First-principles data

YAsO4 (P6222)
functional: r2SCAN
mean atomic volume: 23.0 Å³ per atom
observed: YAsO4 (I41/amd): volume = 12.40 Å³/atom (diffraction)

MoAl5 (C2/c), lead-on-molybdenum substitution (Pb_Mo), site fraction 1/6
functional: PBEsol
density of states within about 0.4 eV of the Fermi energy: 0.376 states/eV per atom

Ti4In3 (10-11) (P6_3/m), 7.8 Å thin film
functional: HSE06
calculated band gap: 0.00 eV

Zr2InN MAX phase, phosphorus-on-nitrogen substitution (P_N), dopant: P, 25%
functional: PBEsol
density of states within about 0.4 eV of the Fermi energy: 0.431 states/eV per atom

SrYAuSe3, (010) film, about 8 Å thick (on the ordered crystal's own axes), with Te for the outermost Se
functional: PBEsol
E_vac − E_CBM: 4.05 eV

TiVZn4 (101) (P4/mmm), 10.6 Å thin film
functional: r2SCAN
density of states within about 0.2 eV of the Fermi energy: 0.732 states/eV per atom

RuPdSb (F-43m)
functional: r2SCAN
mean atomic volume: 18.5 Å³ per atom

Nb2ReWSe8 (Cm)
functional: rVV10
formation energy from the elements: -0.62 eV/atom

ordered Mg0.8Zn0.2Cu (P4/mmm)
functional: SevenNet-0 (machine-learned potential)
B0: 78 GPa

CaZn2Al2 (I4/mmm)
functional: MS-PBEl
calculated band gap: 0.00 eV

HfTi2SiO8 (P2), neutral O vacancy (next to 1 Si and 2 Ti), 24-atom cell, from the pure elements
functional: HSE06
remark: doubtful: it includes the strain energy of another functional's geometry
E_form: 5.80 eV

ZrS2IBr (P-1)
functional: rev-vdW-DF2
directional harmonic mean hole mass ⟨1/mh*⟩⁻¹: 1.774 mₑ